First-principles data

Task: estimate the PET-MAD-S 1.6 (machine-learned potential) result for GeSiC (space group P3m1, no. 156).
Answer: heat of formation 1.2 eV atom⁻¹

Task: estimate the HSE result for LuScSi2O7 (space group C2) (remark: doubtful: the k-points may have missed a band edge, or a crossing of bands).
Answer: computed bandgap energy 6.7 eV

Q: What does r²SCAN give for SrZn2Ge2 (space group I4/mmm) (+2% biaxial strain in the (001) plane)?
A: The cell volume per atom is 21 Å³/atom.

Q: What does PBEsol+U give for BaZnOS (space group Cmcm) (-3% uniaxial strain along [100])?
A: The computed minimum vertical band gap is 2.576 eV.

Q: What does GGA-PBEsol give for SrGa2Al2 (space group Imm2, no. 44)?
A: The lattice constant a is 4.369 Å, the b-axis length is 4.457 Å, the unit cell dimension c is 10.93 Å, the crystal density is 4.385 g cm⁻³ and the ⟨d_NN⟩ is 2.740 Å.

Q: What does CHGNet 0.3.0 (machine-learned potential) give for Fe2CoPt2Ir3 (space group Pmm2, no. 25) (under biaxial strain of -1% in the (010) plane)?
A: The strain energy is 1.297 meV atom⁻¹ and the mean in-plane stress σ_∥ (positive = tensile) is -1.529 GPa.

Q: What does HSE03 give for GeSiO4 (space group P321)?
A: The computed bandgap energy is 5.2 eV.

Task: estimate the GGA-PBE result for K2CuFeH6 (space group P4/mmm, no. 123).
Answer: lattice constant a 3.500 Å, unit cell dimension c 9.209 Å, crystal density 2.997 g cm⁻³ and ⟨d_NN⟩ 1.875 Å

Task: estimate the GGA-PBEsol result for Ba3Ti2SnO9 (space group Pmm2, no. 25) (+1.5% strain applied along the [010] axis).
Answer: cell volume per atom 13 Å³/atom

Q: What does GGA-PBEsol give for zeta-Fe2N-type W2C (-0.8% strain applied along the [001] axis)?
A: The electronic density of states near the Fermi level (within about 0.4 eV) is 0.473 states/eV per atom, the strain energy is 1.074 meV atom⁻¹ and the stress along the uniaxial loading direction (positive for tension) is -3.320 GPa.

Task: estimate the GGA-PBEsol result for LiTiRh2 (space group Fm-3m, no. 225).
Answer: crystal density 8.262 g cm⁻³, ⟨d_NN⟩ 2.572 Å, lattice constant a 5.939 Å and ⟨d_NN⟩ (Rh site, 8-fold coordination) 2.572 Å

Q: What does AM05 give for Ba2ScTaO6 (space group P4/mmm, no. 123)?
A: The elastic constant C13 is 81.39 GPa, the elastic constant C33 is 273.9 GPa, the elastic constant C44 is 94.91 GPa, the polycrystalline Poisson's ratio ν (Hill average) is 0.231, the polycrystalline longitudinal sound velocity is 6.464 km s⁻¹ and the S-wave velocity of the polycrystalline material is 3.823 km s⁻¹.

Q: What does PBEsol+D3(BJ) give for AgO (space group I41/a) (-1.5% biaxial strain in the (100) plane) (remark: doubtful: the gap is so narrow that the bands may be crossed or inverted)?
A: The computed bandgap energy is 0.0 eV.
Experiment gives unstrained AgO (monoclinic, P21/c) a band gap of 0.7 eV.

Q: What does rigid-ion Morse (force field) give for TiSiO4 (space group F222, no. 22)?
A: The cell volume per atom is 16 Å³/atom.

Q: What does GGA-PBEsol give for GaAlO3 (space group R3c, no. 161)?
A: The ΔE relative to the R32 ordered structure (71% unlike pairs) is -9.412 meV atom⁻¹.

Q: What does GGA-PBE give for α-Al2O3 (space group R-3c) (remark: doubtful)?
A: The harmonic mean of the directional hole effective masses is 1.239 m_0.

Task: estimate the GGA-PBE result for LiSr2InSb2 (space group Pmn21, no. 31).
Answer: cell volume per atom 31 Å³/atom

Q: What does DFT-LDA give for LiMg2 (space group P63/mmc, no. 194) (remark: doubtful)?
A: The electronic density of states near the Fermi level (within about 0.2 eV) is 0.375 states/eV per atom.

Q: What does GGA-PBEsol give for T1-phase NaNbO3 (under biaxial strain of -4.5% in the (001) plane)?
A: The strain energy is 46.00 meV atom⁻¹ and the mean in-plane stress σ_∥ (positive = tensile) is -14.88 GPa.

Task: estimate the GGA-PBE result for CsYMoWO8 (space group P3m1, no. 156) (remark: without LO-TO splitting).
Answer: highest optical phonon frequency at Γ 965 cm^-1

Task: estimate the AM05 result for NbAl2 (space group Fm-3m, no. 225).
Answer: cell volume per atom 20 Å³/atom

Task: estimate the GGA-PBE result for Ag3NbS4 (space group P-43m).
Answer: B_0 28 GPa

Q: What does r²SCAN give for Zn5Se2Te3 (space group Cm, no. 8)?
A: The cell volume per atom is 26 Å³/atom.

Q: What does GGA-PBEsol give for Ag2CO3 (space group P21/m) (-1.6% uniaxial strain along [010])?
A: The cell volume per atom is 12 Å³/atom.
In the lab, unstrained Ag2CO3 (P21/m) shows a volume of 12.57 Å³/atom (diffraction).